DFT results

1. cadmium tin oxide (Cd$_{2}$Sn$_{3}$O$_{8}$) in C2/m, No. 12: HSE06 calculated band gap 2.91 eV
2. wolframite NiWO$_{4}$: r²SCAN+U bulk modulus 175 GPa [experimental value: bulk modulus = 137 GPa (monoclinic wolframite, powder, high-pressure synchrotron XRD)]
3. anti-Ruddlesden–Popper Ca$_{4}$As$_{2}$O in I4/mmm, No. 139: r²SCAN+rVV10 formation energy -1.98 eV per atom
4. Ag$_{2}$HgGeTe$_{4}$ in I-4, No. 82: HSE06 calculated band gap 0.55 eV
5. chalcopyrite CdSnP$_{2}$: r2SCAN lattice thermal conductivity along a at 300 K by the Boltzmann equation in r2SCAN 17.00 W/(m K), lattice thermal conductivity along b at 300 K by the Boltzmann equation in r2SCAN 17.00 W/(m K), lattice thermal conductivity along c at 300 K by the Boltzmann equation in r2SCAN 17.61 W/(m K), free path beyond which half of the heat is carried at 300 K by the Boltzmann equation in r2SCAN 334.1 nm, mean lattice thermal conductivity with one isotope of each element at 300 K by the Boltzmann equation in r2SCAN 17.96 W/(m K), share of the heat-carrying phonons' scattering that is by four-phonon collisions at 300 K by the Boltzmann equation in r2SCAN 16.0 % [experimental value: thermal conductivity = 14 W/(m K) (chalcopyrite, 300 K)]
6. PrCu2Sn2 in #139: r²SCAN+rVV10 density 7.99 g/cm³, energy above competing phases 21 meV/atom, states at Fermi level 0.27 per eV per atom
7. chalcopyrite-type BeSiP$_{2}$: r²SCANh formation energy -0.47 eV per atom
8. lanthanum ruthenium germanide (LaRuGe$_{2}$) in P2$_{1}$/m, No. 11, (111) surface: r2SCAN work function 3.88 eV
9. Ti4Al2CO in P-3m1, spin-orbit: if heavy: linear response in r²SCAN electron-phonon coupling λ 0.36
10. Hf3Ir in I-42m: r2SCAN calculated band gap 0.00 eV
11. LiAlTiO4 in P4322: r²SCAN+U+rVV10 volume 9.7 Å³ per atom
12. Nb2S in P4/nmm: anisotropic Eliashberg theory in r²SCAN superconducting temperature by anisotropic Eliashberg theory in r2SCAN, with any correction for spin-orbit coupling 11.0 K
13. LiLa$_{5}$Si$_{4}$ON$_{10}$ in P1, No. 1: HSE06 calculated band gap 3.42 eV
14. Sr-La-Cd compound SrLaCd in I4/mmm, No. 139: r2SCAN density 4.97 g/cm³, energy above competing phases 67 meV/atom, cohesive energy 2.45 eV/atom, states at Fermi level 0.90 per eV per atom
15. rubidium silver zirconium sulfide (RbAgZrS$_{3}$) in P2$_{1}$/m, No. 11: a photodiode's simulation (drift-diffusion, with HSE06's gap and carriers and r²SCAN+rVV10's spectrum) bandwidth-efficiency product 0.00 GHz, quantum efficiency at 980 nm 0.00 %
16. magnesium zinc sulfide (MgZnS$_{2}$) in Pna2$_{1}$, No. 33, temperature: 300: Boltzmann equation in r²SCAN mean lattice thermal conductivity in r2SCAN at 300 K 12.72 W/(m K), lattice thermal conductivity in its worst direction at 300 K by the Boltzmann equation in r2SCAN 12.17 W/(m K), ratio of the best direction's lattice thermal conductivity to the worst's at 300 K by the Boltzmann equation in r2SCAN 1.10, mean width of the phonons, as a share of their frequency, at 300 K by the Boltzmann equation in r2SCAN 1.06 %, share of the lattice thermal conductivity that is tunnelling between modes at 300 K by the Boltzmann equation in r2SCAN 1.38 %
17. copper iron oxide (CuFeO$_{3}$) in R-3, No. 148: r²SCAN+U largest atomic moment 3.82 μB, magnetisation 0.72 T, lead of parallel spins over the best other order -255 meV per magnetic atom
18. Ti2Bi in I4/mmm, (001) surface: PBEsol work function 3.66 eV
19. cadmium gold oxide (CdAu$_{2}$O$_{4}$) in I4$_{1}$/a, No. 88: r²SCAN+U shear modulus 50 GPa, Young's modulus 132 GPa
20. Ac-In compound AcIn$_{5}$ in P6/mmm, No. 191: r2SCAN bulk modulus 51 GPa
21. Fe3Ni2 in P4/mmm, (001) surface: r2SCAN surface energy 2.50 J/m²
22. Ni-Cu-Be compound Ni$_{3}$CuBe$_{2}$ in P4/mmm, No. 123: r²SCAN+rVV10 width of the hyperbolic range of photon energy 0.00 eV, chroma C* 5, lightness L* 83, redness a* 0.00, yellowness b* 5, least plasma energy over polarisations 5.56 eV
23. tantalum niobium carbide (Ta$_{3}$NbC$_{4}$) in Cmmm, No. 65: r2SCAN formation energy -0.68 eV per atom
24. Ti-Sn compound Ti$_{2}$Sn$_{3}$ in Cmce, No. 64: r²SCAN+rVV10, from the optical spectrum plasma energy of the free electrons 2.24 eV